compound & space group & system & experiment & theory & remark & result \\
\hline
HoOH & F-43m, cubic & N at the O position (NO), 12.5% N & - & DFT (PBEsol) & - & cell length a 5.201 Å; average distance from the dopant site to its 4 nearest neighbors 2.228 Å; lattice volume change on a per-atom basis -0.701 % \\
IrPt2Al3 & I4/mmm, tetragonal & neutral Ir on the Pt site (IrPt) (next to 8 Al and 4 Ir), 24-atom cell, from the pure elements & - & HSE06 hybrid DFT & doubtful: it includes the strain energy of another functional's geometry & formation energy E_f 0.05 eV \\
HgSe & P42/mnm & - & - & r²SCAN+D3(BJ)-ATM & - & calculated HOMO-LUMO gap 0.000 eV \\
Ba2IrO4 & I4/mmm, tetragonal & - & a = 4.03, c = 13.333 Å (K2NiF4-type layered perovskite, tetragonal) & r2SCAN meta-GGA & - & cell length a 4.023 Å; cell length c 13.35 Å \\
Cs4Rb2SbBi & P-6m2, hexagonal & neutral vacant Rb site (VRb) (9-fold site), 32-atom cell, from the pure elements & - & r²SCAN+SOC & doubtful: it includes the strain energy of another functional's geometry & formation energy E_f 1.16 eV \\
K2HgTe2 & C2/m, monoclinic & - & - & HSE06 hybrid DFT & - & shortest interatomic distance d_min 2.613 Å \\
ZrNbCGe & P-3m1 & (11-20) surface, 8.1 Å film & - & DFT (PBEsol) & - & N(E) within ~0.2 eV of EF 0.557 states/eV per atom \\
Ta2CoSi2 & C2/m & (100) surface, 8.4 Å film & - & DFT (PBEsol) & - & work function 4.36 eV \\
RbPS3(110) & Immm, orthorhombic & 10.7 Å film & - & r²SCAN+D3(BJ) & - & electron affinity 3.13 eV \\
2H-ScCuO2 & P63/mmc & Nb substituting for Cu, 1 in 8 & undoped ScCuO2 (phase not stated): band gap 3.5 eV & DD-r²SCANH & - & calculated largest gap near EF 0.609 eV; calculated HOMO-LUMO gap 0.609 eV; net spin magnetisation per cell 2 Bohr magnetons \\
Fr3Bi(110) & Fm-3m, cubic & 13.3 Å film & - & HSE06 hybrid DFT & doubtful: this k-mesh is coarse for a metal & VBM depth below vacuum 2.23 eV \\
Cu4Zn2TiGeS8 & Pm, monoclinic & - & - & DFT (PBEsol) & - & atomic volume 18.4 Å³/atom \\
BaSr3Pd & I4mm, tetragonal & neutral Ba self-interstitial (Ba_i), 25-atom cell & - & r2SCAN meta-GGA & - & largest host-atom relaxation distance 2.400 Å \\
AgCu & P4/mmm & - & - & DFT (PBEsol) & - & atomic volume 14.0 Å³/atom \\
ordered In0.6Al0.4As & C2/m, monoclinic & neutral vacant Al site (VAl), 30-atom cell & - & HSE06 hybrid DFT & - & N(E) within ~0.4 eV of EF 0.430 states/eV per atom \\
Mg2CdSe2Te & Cmc21 & - & - & PET-OMAD-S (machine-learned potential) & - & atomic volume 28.8 Å³/atom \\